Q: What does HSE06 hybrid DFT give for Hf2AlN MAX phase in P63/mmc?
A: The phonon mean free path at 50% cumulative lattice thermal conductivity at room temperature (BTE, HSE06) is 82.7 nm and the proportion of heat-carrying phonon scattering due to 4-phonon interactions at room temperature (Peierls-Boltzmann equation, HSE06 hybrid functional) is 7.4 %.

Q: What does phonons at Γ and the response to a field (r2SCAN) give for Ca$_{2}$P$_{2}$Se$_{6}$ in P2$_{1}$/c, monoclinic (temperature: 300, bands: hse06, carriers: electrons, doping: 19)?
A: The low-frequency dielectric constant used as input to AMSET is 11.3 and the effective PO phonon energy ħω_PO is 22 meV.

Task: estimate the r2SCAN's bands fitted to HSE06's (with spin-orbit coupling) result for Cs$_{2}$AgTaTe$_{4}$ in Fddd, orthorhombic.
Answer: band gap used in the calculation (HSE06 with spin-orbit coupling) 2.08 eV

Q: What does optB86b-vdW give for Hf3Se2 in I4/mmm?
A: The calculated band gap is 0.0 eV.

Q: What does HSE06 hybrid DFT give for KNbO$_{2}$(SeO$_{4}$)·H$_{2}$O in P2$_{1}$/c, monoclinic?
A: The volume per atom is 14 Å^3/atom.

Task: estimate the r2SCAN+rVV10 result for CaY$_{3}$In$_{4}$ in R-3m, rhombohedral.
Answer: total magnetic moment per atom 0.0 Bohr magnetons per atom

Task: estimate the HSE06 hybrid DFT result for Ca4ZrO6 in R-3c.
Answer: calculated direct band gap 5.19 eV

Task: estimate the r2SCAN+rVV10 result for a (1 0 0)-oriented Sc$_{3}$AuO surface in Imma, orthorhombic.
Answer: electron work function 2.9 eV

Q: What does G₀W₀@r2SCAN give for Al$_{4}$SiC$_{4}$ in Pnma, orthorhombic?
A: The smallest direct bandgap in single-shot GW (G₀W₀) with spin–orbit effects is 2.36 eV and the calculated difference between the direct and fundamental band gaps (G0W0+SOC) is 0.03 eV.

Task: estimate the r2SCAN meta-GGA result for a (0 1 0)-oriented Ti$_{5}$VC$_{3}$ surface in C2/m, monoclinic.
Answer: electron work function 3.5 eV

Task: estimate the r2SCAN+U result for Li4CoTeO6 in C2 (remark: the magnetic order is undecided).
Answer: total magnetic moment per atom 0.2 Bohr magnetons per atom

Task: estimate the r2SCAN meta-GGA result for Sc$_{3}$SnSb$_{2}$ in Cmcm, orthorhombic.
Answer: volume per atom 25 Å^3/atom

Task: estimate the r2SCAN meta-GGA result for AgCrF6 in P-1.
Answer: volume per atom 13 Å^3/atom

Q: What does r2SCAN meta-GGA give for ordered ScSe$_{0.75}$S$_{0.25}$ in R-3m, rhombohedral?
A: The E$_{form}$ is -1.9 eV/atom.

Task: estimate the r2SCAN meta-GGA result for Sc5SbTe5 in Cm.
Answer: E$_{form}$ -1.4 eV/atom

Q: What does r2SCAN+rVV10 give for L21 ScNi$_{2}$Sn?
A: The bulk modulus is 147 GPa.

Q: What does r2SCAN meta-GGA give for Fe2Co3Al in P-3m1?
A: The color coordinate difference a* − b* is -0.6.

Task: estimate the Boltzmann equation in r2SCAN+rVV10 result for Be2Sn2As3P in C2.
Answer: fractional contribution of intermode tunnelling to κ$_{ph}$ at room temperature from the phonon Boltzmann equation in r2SCAN 0.12 %, highest-to-lowest directional ratio of lattice thermal conductivity κ$_{l}$ at room temperature obtained by solving the BTE with r2SCAN force constants 1.06, r2SCAN BTE phonon thermal conductivity κ$_{ph}$ in the direction of poorest heat conduction at room temperature 24.06 W/m-K, mean ratio of phonon line width to phonon frequency at room temperature (DFT-BTE, r2SCAN) 0.40 % and average lattice thermal conductivity at room temperature (r2SCAN+rVV10) 25.0 W/m-K

Q: What does r2SCAN+rVV10 give for Cs2SbBr5 in I4mm?
A: The E$_{form}$ is -1.4 eV/atom.
In the lab, Cs2SbBr5 (phase not stated) shows a formation enthalpy of -264.5 kcal/mol (298 K).

Q: What does DD-RSH-CAM with spin-orbit coupling give for MgHgSi$_{2}$As$_{4}$ in I-4, tetragonal?
A: The calculated smallest vertical gap relative to the band gap E$_{g}$, both from DD-RSH-CAM is 0.00 eV.

Q: What does Boltzmann equation in r2SCAN give for Cu2InAlSeS3 in P1?
A: The fractional contribution of intermode tunnelling to κ$_{ph}$ at room temperature from the phonon Boltzmann equation in r2SCAN is 1.81 %, the highest-to-lowest directional ratio of lattice thermal conductivity κ$_{l}$ at room temperature obtained by solving the BTE with r2SCAN force constants is 1.11, the r2SCAN BTE phonon thermal conductivity κ$_{ph}$ in the direction of poorest heat conduction at room temperature is 5.38 W/m-K, the mean ratio of phonon line width to phonon frequency at room temperature (DFT-BTE, r2SCAN) is 3.44 % and the direction-averaged lattice contribution to the thermal conductivity at room temperature from Boltzmann transport theory at the r2SCAN level is 5.64 W/m-K.

Q: What does r2SCAN meta-GGA give for MnP-type nickel monosilicide in Pnma, orthorhombic?
A: The electron-phonon resistivity at 300 K is 9 μΩ-cm.
When it is measured, the resistivity is 14 μΩ cm.

Q: What does r2SCAN+rVV10 give for tin monoxide (SnO) in Cmcm, orthorhombic?
A: The volume per atom is 18 Å^3/atom.
When SnO (P4/nmm) is measured, the volume is 17.48 Å³/atom (diffraction).

Task: estimate the HSE06+D3 result for AuSiP in R3m, rhombohedral.
Answer: calculated band gap 1.3 eV

Task: estimate the r2SCAN meta-GGA result for Mg2CdSe3 in Cc.
Answer: bulk modulus 50 GPa

Task: estimate the r2SCAN meta-GGA result for B2 ScRu.
Answer: rms group velocity of electrons at the Fermi energy 7.01 10⁵ m/s, unscreened plasma frequency along a 7.64 eV, ħω_p,b 7.64 eV and ħω_p,c 7.64 eV

Q: What does r2SCAN+rVV10 give for a (1 0 1)-oriented SbTeSe$_{3}$ surface in P-1, triclinic?
A: The surface energy γ is 0.2 J/m².

Task: estimate the optB86b-vdW result for Ta3Mo5 in Immm.
Answer: E$_{form}$ -0.2 eV/atom

Q: What does r2SCAN+rVV10 give for CaVOS$_{2}$ in C2/m, monoclinic?
A: The E$_{form}$ is -2.1 eV/atom.

Q: What does phonons alone in r2SCAN, at 300 K give for DyPtSi in Pnma?
A: The electronic mean free path ℓ at room temperature calculated with r²SCAN is 5.8 nm.

Task: estimate the r2SCAN meta-GGA result for ThOs$_{2}$Al$_{2}$B in P4/mmm, tetragonal.
Answer: calculated band gap 0.0 eV

Q: What does r2SCAN+rVV10 give for NdCo2Ge2 in I4/mmm (remark: 4f moments left out)?
A: The total magnetic moment per atom is 0.0 Bohr magnetons per atom.